First-principles data

| Crystal | Symmetry | Case | measured | Theory | Remark | Result |
|---|---|---|---|---|---|---|
| SbGa2BN4 | No. 8 | pressure: 5 GPa | - | PBE+rVV10L | - | calculated energy gap 0.0 eV |
| ordered CdS0.5Se0.5 | No. 166 | - | - | DFT (PBEsol) | - | density of states N(E) averaged over approximately E_F ± 0.2 eV 0.231 states/eV per atom; mean Fermi speed 3.275 10⁵ m/s |
| diyttrium tricarbide | No. 220 | under biaxial strain of +1.5% in the (001) plane | - | DFT (r2SCAN) | - | atomic volume 14 Å³ per atom |
| Hf3ZrO8 | Amm2 | +1% uniaxial strain along [001] | - | HSE06@PBE | - | calculated energy gap 6.4 eV |
| ordered W0.75Mo0.25S2 | No. 187 | pressure: 2 GPa | - | GFN1-xTB (tight binding) | - | atomic volume 17 Å³ per atom |
| ordered Hf0.5Ti0.5NiSn | No. 31 | - | - | HSE03 | - | calculated energy gap 0.4 eV |
| KMo2O4 | Fd-3m | - | - | DFT (LDA) | not the ground state | max. atomic spin moment m_s 0.453 μB |
| nickel chromium selenide (NiCr2Se4) | No. 227 | - | - | DFT (PBEsol) | doubtful | density of states N(E) averaged over approximately E_F ± 0.4 eV 0.551 states/eV per atom; degree of spin polarisation around E_F 54.40 %; max. atomic spin moment m_s 2.809 μB |
| Mg2C | Fm-3m | - | - | B3LYP | - | calculated energy gap 2.1 eV |
| silicon tetrahydride | No. 63 | - | - | DFT (PBEsol) | - | volumetric mass density 1.569 g/cm³; average nearest-neighbor distance 1.057 Å; a-axis lattice constant 3.702 Å; lattice parameter b 9.328 Å; lattice parameter c 3.936 Å; average distance from the Si site to its 3 nearest neighbors 2.092 Å |
| Sn3Ge3N8 | C2 | - | - | PET-OMAD-S (machine-learned potential) | - | Debye temperature (elastic) 396.9 K |
| MgCu2Se2 | P-4m2 | - | - | DFT (r2SCAN) | - | atomic volume 20 Å³ per atom |
| Ge6S5Se | No. 10 | - | - | SevenNet-0 (machine-learned potential) | - | arithmetic mean of the Voigt and Reuss shear moduli 19.94 GPa; Young's modulus (Voigt–Reuss–Hill average) 51.50 GPa; isotropic Poisson ratio (VRH) 0.291; polycrystalline longitudinal elastic wave velocity v_l 3.904 km/s; polycrystalline transverse sound velocity 2.120 km/s; Debye temperature (elastic) 255.0 K |
| gallium indium nitride (GaIn5N6) | No. 156 | under biaxial strain of +1.5% in the (11-20) plane | - | DFT (PBE) | - | strain energy per atom 4.600 meV atom⁻¹; half-trace of the in-plane stress tensor (compression negative) 3.325 GPa |
| zirconium tantalum germanide (ZrTaGe2) | No. 123 | - | - | DFT (r2SCAN) | - | density of states N(E) averaged over approximately E_F ± 0.2 eV 0.498 states/eV per atom; mean Fermi speed 4.891 10⁵ m/s |
| GeSn2N4 | No. 11 | -2% uniaxial strain parallel to [001] | - | AM05 | - | atomic volume 15 Å³ per atom |
| yttrium orthotantalate | No. 4 | under biaxial strain of -0.5% in the (010) plane | unstrained YTaO4 (phase not stated): optical gap = 5.0 eV (luminescence excitation spectrum) | HSE06@PBE | - | calculated energy gap 5.0 eV |
| AlBN2 | No. 156 | under biaxial strain of -2.4% in the (0001) plane | - | DFT (PBE) | - | static dielectric constant ε_0 10 |
| barium cobalt bismuth oxide (BaCo2Bi2O) | No. 123 | - | - | DFT (PBEsol) | - | net magnetization 0.5 μB/atom |
| lead hafnium oxide | No. 160 | - | PbHfO3 (Pbam): volume = 13.97 Å³/atom (diffraction) | PET-OMat-S (machine-learned potential) | - | atomic volume 15 Å³ per atom |
| tantalum vanadium sulfide (Ta3VS10) | No. 25 | pressure: 2 GPa | - | DFT (PBE) | - | density of states N(E) averaged over approximately E_F ± 0.4 eV 0.449 states/eV per atom |
| HfGeTi2O8 | No. 25 | +2.25% shear deformation between [010] and [001] | - | GLLB-SC | doubtful | directionally averaged hole effective mass (harmonic mean) 2.728 m_0 |
| ordered Sn0.5Ge0.5O2 | No. 109 | - | - | DFT (PBEsol) | - | directionally averaged hole effective mass (harmonic mean) 1.354 m_0 |
| Al5GaP3As3 | No. 8 | - | - | PET-OMat-S (machine-learned potential) | - | incompressibility 73 GPa |
| strontium hafnium lead oxide (Sr3HfPb2O9) | No. 65 | - | - | DFT (PBE) | doubtful: it includes the strain energy of another functional's geometry | enthalpy of formation -2.2 eV per atom |
| Lu2Mn3Co4C3 | P6/mmm | - | - | DFT (PBE) | - | net magnetization 0.6 μB/atom |
| CdMnTi2O6 | R-3 | R-3 order with 100% unlike pairs | - | DFT (PBE) | - | net magnetization 0.5 μB/atom |
| scandium sesquioxide | No. 148 | - | Sc2O3 (Ia-3): shear modulus = 90.5 GPa (on a polycrystal), Young's modulus = 225 GPa (ceramic) | SevenNet-0 (machine-learned potential) | - | arithmetic mean of the Voigt and Reuss shear moduli 73.45 GPa; Young's modulus (Voigt–Reuss–Hill average) 186.9 GPa; elastic stiffness coefficient c11 285.6 GPa; elastic stiffness coefficient c12 115.4 GPa; elastic stiffness coefficient c13 68.78 GPa; elastic stiffness coefficient c33 193.1 GPa |
| Sc2GaAlO6 | R3 | - | - | DFT (PBEsol) | without LO-TO splitting | maximum zone-center phonon frequency (no LO-TO splitting) 665 cm^-1 |
| MnNa4N2S | No. 123 | pressure: 1.5 GPa | - | rSCAN | - | density of states N(E) averaged over approximately E_F ± 0.2 eV 0.235 states/eV per atom |
| strontium hafnium phosphide (SrHfP2) | No. 166 | pressure: 1 GPa | - | LAK | - | density of states N(E) averaged over approximately E_F ± 0.2 eV 0.081 states/eV per atom |
| lead calcium tantalum oxide (Pb2CaTa3O9) | No. 123 | under biaxial strain of +0.5% in the (001) plane | - | DFT (PBEsol) | - | a-axis lattice constant 4.043 Å; lattice parameter c 12.04 Å; volumetric mass density 9.627 g/cm³; average nearest-neighbor distance 2.166 Å; shortest O nearest-neighbour distance 1.968 Å; longest O bond length in the first coordination shell 2.036 Å |